First-principles data

Task: estimate the optB88-vdW result for γ-titanium aluminide (ε_[001] = -1%, uniaxial).
Answer: D(E) averaged from about 0.2 eV below to about 0.2 eV above E_F 0.917 states/eV per atom, ⟨v_F⟩ 3.607 10⁵ m/s, E_strain 0.531 meV/atom and uniaxial stress (+ tensile, − compressive) -1.144 GPa

Task: estimate the GGA-PBEsol result for ZrNbN2 in Pmma.
Answer: D(E) averaged from about 0.2 eV below to about 0.2 eV above E_F 0.435 states/eV per atom, VRH shear modulus G 164.3 GPa, VRH Young's modulus 416.2 GPa, Hill-averaged Poisson ratio 0.267, v_L (polycrystal) 8.062 km/s and transverse acoustic velocity v_T in polycrystalline form 4.546 km/s

Q: What does GGA-PBEsol give for cobalt manganese nickel boride (Co2MnNiB2) in Fmm2 (shear strain of +0.75% between the [001] and [100] directions)?
A: The D(E) averaged from about 0.2 eV below to about 0.2 eV above E_F is 0.998 states/eV per atom, the spin polarization P close to the Fermi level is -40.28 %, the maximum local spin moment is 2.304 μB, the E_strain is 0.179 meV/atom and the σ_shear is 0.894 GPa.

Task: estimate the GGA-PBEsol result for BaSrCuGa intermetallic in R3m.
Answer: D(E) averaged from about 0.2 eV below to about 0.2 eV above E_F 0.871 states/eV per atom, ⟨v_F⟩ 2.520 10⁵ m/s, VRH shear modulus G 7.14 GPa, VRH Young's modulus 18.80 GPa, single-crystal elastic constant C11 41.15 GPa and single-crystal elastic constant C12 14.80 GPa

Task: estimate the OFR2 result for ordered Zr0.5Ti0.5TaMo3 in Amm2 (biaxial ε_∥ = -1.5%, (001) plane).
Answer: D(E) averaged from about 0.2 eV below to about 0.2 eV above E_F 0.847 states/eV per atom

Q: What does LAK give for Nb3In intermetallic in P4/mmm (remark: doubtful)?
A: The D(E) averaged from about 0.2 eV below to about 0.2 eV above E_F is 0.582 states/eV per atom and the ⟨v_F⟩ is 3.217 10⁵ m/s.

Task: estimate the DFT-LDA result for zirconium indium silicide (ZrInSi2) in P4/mmm (keeping the ZrInAl2 lattice).
Answer: D(E) averaged from about 0.2 eV below to about 0.2 eV above E_F 0.537 states/eV per atom

Task: estimate the r2SCAN meta-GGA result for Ni3Co intermetallic in Pm-3m (keeping the Ni3Sn lattice).
Answer: D(E) averaged from about 0.2 eV below to about 0.2 eV above E_F 1.388 states/eV per atom, ⟨v_F⟩ 2.407 10⁵ m/s, spin polarization P close to the Fermi level -77.37 % and maximum local spin moment 2.178 μB
Experiment gives unstrained Ni3Co (alloy, Fm-3m) an ordered moment of 1.9 μB (for Co, neutron diffuse scattering).

Task: estimate the r2SCAN meta-GGA result for CaCu5 intermetallic in F-43m.
Answer: D(E) averaged from about 0.2 eV below to about 0.2 eV above E_F 0.493 states/eV per atom and orientationally averaged unscreened plasma frequency 5.093 eV

Q: What does HSE06 hybrid DFT give for VAu intermetallic in P4/mmm (keeping the VPt lattice)?
A: The D(E) averaged from about 0.2 eV below to about 0.2 eV above E_F is 0.598 states/eV per atom and the ⟨v_F⟩ is 4.763 10⁵ m/s.

Q: What does r2SCAN meta-GGA give for Ni5Al intermetallic in Cmmm (ε_[001] = -1.5%, uniaxial)?
A: The D(E) averaged from about 0.2 eV below to about 0.2 eV above E_F is 0.756 states/eV per atom, the spin polarization P close to the Fermi level is -51.99 %, the maximum local spin moment is 0.526 μB, the E_strain is 1.172 meV/atom and the uniaxial stress (+ tensile, − compressive) is -2.165 GPa.

Task: estimate the MGGAC result for hafnium titanium phosphide (Hf2Ti2P) in P-3m1.
Answer: D(E) averaged from about 0.2 eV below to about 0.2 eV above E_F 0.694 states/eV per atom

Task: estimate the r2SCAN meta-GGA result for VCu7 intermetallic in Fm-3m.
Answer: D(E) averaged from about 0.2 eV below to about 0.2 eV above E_F 0.435 states/eV per atom, spin polarization P close to the Fermi level -3.11 % and maximum local spin moment 2.285 μB

Task: estimate the HSE12 result for scandium tin carbide (Sc6Sn2C) in Fm-3m.
Answer: D(E) averaged from about 0.2 eV below to about 0.2 eV above E_F 0.783 states/eV per atom

Q: What does r2SCAN meta-GGA give for ZrNb2Si2C5 in P3m1?
A: The D(E) averaged from about 0.2 eV below to about 0.2 eV above E_F is 0.324 states/eV per atom.

Q: What does DFT-LDA give for MnNi5 in Cmmm?
A: The D(E) averaged from about 0.2 eV below to about 0.2 eV above E_F is 1.428 states/eV per atom, the spin polarization P close to the Fermi level is -14.66 % and the maximum local spin moment is 2.959 μB.

Q: What does r2SCAN meta-GGA give for ordered In0.6Al0.4P0.8Sb0.2 in R3m?
A: The D(E) averaged from about 0.2 eV below to about 0.2 eV above E_F is 0.036 states/eV per atom.

Q: What does DFT-LDA give for CsKSbF6 in P3m1 (on the lattice of CsKBiF6) (remark: doubtful: it relaxed to a cell whose proportions differ from the given one's by over 8%)?
A: The D(E) averaged from about 0.2 eV below to about 0.2 eV above E_F is 0.452 states/eV per atom.

Task: estimate the HSE06 hybrid DFT result for RhGa2In intermetallic in I-4m2.
Answer: D(E) averaged from about 0.2 eV below to about 0.2 eV above E_F 0.494 states/eV per atom and ⟨v_F⟩ 5.908 10⁵ m/s

Q: What does rev-vdW-DF2 give for IrCuAl3 in I4mm?
A: The D(E) averaged from about 0.2 eV below to about 0.2 eV above E_F is 0.351 states/eV per atom.

Q: What does HSE06 hybrid DFT give for CdTiTa intermetallic in P4/nmm?
A: The D(E) averaged from about 0.2 eV below to about 0.2 eV above E_F is 0.483 states/eV per atom.

Task: estimate the PBEsol+D3 result for Rb4PbP2 in R-3m.
Answer: D(E) averaged from about 0.2 eV below to about 0.2 eV above E_F 1.252 states/eV per atom

Q: What does DFT-LDA give for manganese gallium germanide (MnGaGe) in P4/nmm (biaxial ε_∥ = -3.6%, (100) plane)?
A: The D(E) averaged from about 0.2 eV below to about 0.2 eV above E_F is 0.766 states/eV per atom, the spin polarization P close to the Fermi level is -55.16 % and the maximum local spin moment is 1.686 μB.
Measurements on unstrained MnGaGe (Cu2Sb type, P4/nmm) find an ordered moment of 1.66 μB (for Mn, M(I) site).

Q: What does HSEsol give for RuIr2Cu intermetallic in P4/mmm?
A: The D(E) averaged from about 0.2 eV below to about 0.2 eV above E_F is 0.589 states/eV per atom, the ⟨v_F⟩ is 6.446 10⁵ m/s, the VRH shear modulus G is 183.2 GPa, the VRH Young's modulus is 461.1 GPa, the single-crystal elastic constant C11 is 665.1 GPa and the single-crystal elastic constant C12 is 128.8 GPa.

Task: estimate the WC result for MgGa2 in P6/mmm.
Answer: D(E) averaged from about 0.2 eV below to about 0.2 eV above E_F 0.307 states/eV per atom and ⟨v_F⟩ 12.94 10⁵ m/s

Task: estimate the BLYP result for Ti3WCu2 intermetallic in P4/mmm.
Answer: D(E) averaged from about 0.2 eV below to about 0.2 eV above E_F 1.254 states/eV per atom

Q: What does r2SCAN+SOC give for ZrAu intermetallic in Pmma?
A: The D(E) averaged from about 0.2 eV below to about 0.2 eV above E_F is 0.876 states/eV per atom and the ⟨v_F⟩ is 3.747 10⁵ m/s.

Task: estimate the HSE03+SOC result for radium yttrium molybdenum oxide (Ra2YMoO6) in Fm-3m (biaxially strained by +1.5% in the (001) plane, cell otherwise fixed).
Answer: D(E) averaged from about 0.2 eV below to about 0.2 eV above E_F 0.378 states/eV per atom and average in-plane stress (σ_xx + σ_yy)/2 (tensile > 0) 4.809 GPa

Task: estimate the DFT-LDA result for WC-type molybdenum monocarbide (biaxial ε_∥ = -2%, (0001) plane).
Answer: D(E) averaged from about 0.2 eV below to about 0.2 eV above E_F 0.206 states/eV per atom, ⟨v_F⟩ 5.677 10⁵ m/s, E_strain 22.42 meV/atom and average in-plane stress (σ_xx + σ_yy)/2 (tensile > 0) -18.55 GPa

Task: estimate the HSE06 hybrid DFT result for RuPdSi2 in Fm-3m (on the lattice of RuPdGa2).
Answer: D(E) averaged from about 0.2 eV below to about 0.2 eV above E_F 0.717 states/eV per atom and ⟨v_F⟩ 4.709 10⁵ m/s

Task: estimate the AM05 result for TaCo2Al intermetallic in P4/mmm.
Answer: D(E) averaged from about 0.2 eV below to about 0.2 eV above E_F 0.738 states/eV per atom and ⟨v_F⟩ 3.576 10⁵ m/s

Task: estimate the OFR2 result for NbO (niobium monoxide) in Pm-3m (ε_[111] = -0.5%, uniaxial).
Answer: D(E) averaged from about 0.2 eV below to about 0.2 eV above E_F 0.359 states/eV per atom, E_strain 0.311 meV/atom and uniaxial stress (+ tensile, − compressive) -1.512 GPa